DFT results

When TiNbO4 [I-4m2, No. 119] ((001) plane strained biaxially by +1.6%, remaining dimensions unchanged) is calculated with GGA-PBE, the electronic DOS in a window of about ±0.2 eV centered on the Fermi energy is 0.595 states/eV per atom, the spin polarization P close to the Fermi level is 74.59 %, the largest local magnetic moment (spin contribution) is 0.468 Bohr magnetons, the strain energy per atom is 8.099 meV/atom and the mean biaxial stress (tension positive) is 6.548 GPa.
When Sc2YAlN4 [P4/mmm] is calculated with GGA-PBEsol (remark: without LO-TO splitting), the highest-frequency Γ mode without LO–TO splitting is 773 cm^-1.
When MgCdSn2P4 [I-4] (+1% biaxial strain in the (001) plane) is calculated with PET-OMat-S (machine-learned potential), the V/N is 26.1 A^3/atom.
When rutile germanium(IV) oxide is calculated with rigid-ion Morse (force field), the ΔE relative to P3221 is -32.70 meV/atom.
We ran r²SCAN on IrRh2Co3 [Cm, No. 8] ([010], [001] shear strain component = +6.75%) and found that its magnetic moment is 1.29 μ_B/atom.
When Fe2CoNi [P2/m, No. 10] is calculated with PET-OMat-S (machine-learned potential), the V/N is 11.3 A^3/atom.
We ran SCAN on W2Mo2Ge3Si5 [Pm, No. 6] and found that its formation energy is -0.24 eV per atom.
We ran MACE-MPA-0+D3(BJ) (machine-learned potential) on La2YCu3O6 [C2/m] (remark: without LO-TO splitting) and found that its highest-frequency Γ mode without LO–TO splitting is 649 cm^-1.
We ran GGA-PBEsol on Hf2ZrTiO8 [Pmm2] (+1% biaxial strain in the (001) plane) and found that its hole effective mass m_h* harmonically averaged over directions is 2.506 m0, its strain energy per atom is 1.209 meV/atom and its mean biaxial stress (tension positive) is 0.981 GPa.
We ran GGA-PBE on rock-salt LaSe [Fm-3m] (at 6 GPa) and found that its V/N is 26.4 A^3/atom. In the lab, LaSe (Fm-3m) at ambient pressure shows a volume of 27.65 Å³/atom (diffraction).
When BiRuO3 [Pm-3m, No. 221] is calculated with GGA-PBEsol, the magnetic moment is 0.18 μ_B/atom.
We ran PW91 on a 2D slab of tungsten(IV) selenide (WSe2) and found that its electron affinity χ is 3.63 eV.
We ran GGA-PBEsol on HfZrSe4 [I-4m2] (+3% uniaxial strain along [001]) and found that its strain energy per atom is 2.497 meV/atom and its tension-positive uniaxial stress is 1.053 GPa.
We ran HSE06@PBE on orthorhombic tridymite (SiO2) [C2221] (+2.4% biaxial strain in the (001) plane, other dimensions held) and found that its calculated E_g^dir is 7.247 eV. Experimentally, unstrained SiO2 (P42/mnm) has an optical gap of 8.75 eV (single crystal, 290 K, optical absorption threshold).
We ran PET-OMat-S (machine-learned potential) on Zn2SeTe [R3m] and found that its second-order elastic constant C44 is 19.82 GPa, its VRH Poisson's ratio is 0.294, its polycrystalline longitudinal sound velocity is 3.846 km s⁻¹, its transverse sound velocity v_t of the polycrystalline aggregate is 2.077 km s⁻¹ and its Debye temperature from elastic wave velocities is 231.2 K.
We ran rev-vdW-DF2 on Ge2Sb2Te5 [R3m] and found that its V/N is 30.7 A^3/atom.